Simulation summary

Formula	Space group	Case	Functional	Result	experiment
Al3Ga2N5	I4/mmm	-	WC	theoretical minimum vertical band gap 2.876 eV	Al3Ga2N5 (alloy, P63mc): band gap = 5.0 eV (film, 10 K, band-edge photoluminescence peak)
YIrPtSi2	P4/nmm	(100) surface, 10.2 Å film	HSE06	DOS within ~0.2 eV of E_F 0.304 states/eV per atom	-